DFT results

NbP (space group #109), (110) surface plane, 8.2 Å thick layer; PW91; conduction band minimum below the vacuum level 3.95 eV
B4 MgO; HSE06; calculated band gap 5.09 eV; vs measured: MgO (phase not stated): band gap 7.8 eV (bulk value, approximate)
WGeSi (space group I4mm); PET-OMat-S (machine-learned potential); cell volume per atom 14.5 Å3/atom
MoZrSe2Te2 (space group #156), substitutional arsenic on the selenium site (As_Se) (next to 3 Zr), 1-in-8 replacement; rev-vdW-DF2; substitutional energy 1.57 eV
Pt3Se4Te2 (space group #156), isolated sheet, 1-layer slab; r²SCAN (remark: doubtful); vacuum work function 4.92 eV
CaCu5-type Co5Gd; PBEsol; N(E) within ~0.4 eV of EF 1.501 states/eV per atom; spin polarization around the Fermi energy -64.66 %; highest spin magnetic moment among all atomic sites 6.649 μ_B
tungstenite (WS2) (space group #194), substitutional fluorine on the sulfur site (F_S), doped at 1 in 16, biaxially strained by +2.4% in the (0001) plane; r²SCAN+rVV10 (remark: doubtful); net spin magnetisation per cell 1 μ_B; highest spin magnetic moment among all atomic sites 0.204 μ_B
InAl5Y2 (space group #139); PBEsol; N(E) within ~0.4 eV of EF 0.357 states/eV per atom
TiSi4C5 (space group #160), substitutional nitrogen on the carbon site (N_C) (site 4 of 5), x_N = 6.67%; LDA (remark: doubtful); net spin magnetisation per cell 0.000 μ_B; highest spin magnetic moment among all atomic sites 0.000 μ_B
NiCoB2 (space group #38), (010) surface plane, 7.3 Å thick layer; PBE; surface formation energy 2.74 J/m^2
PtCuAl3 (space group P3m1); PBE; cell volume per atom 15.8 Å3/atom
fcc In; LDA; cell volume per atom 24.4 Å3/atom; vs measured: In (I4/mmm): volume 26.02 Å³/atom (diffraction)
Ga6As2SbP3 (space group #8); PBEsol; calculated band gap 0.17 eV
rock-salt MgSe (space group Fm-3m), (110) surface, 9.7 Å film; PBE; surface formation energy 0.74 J/m^2
Ac2O2BrCl (space group P4mm), I substituting for Cl, 1 in 4; MACE-MPA-0 (machine-learned potential); substitutional energy 1.28 eV
Al2Ga3P5 (space group #8), (010) surface plane, 3.8 Å thick layer; PBE; valence band maximum below the vacuum level 5.76 eV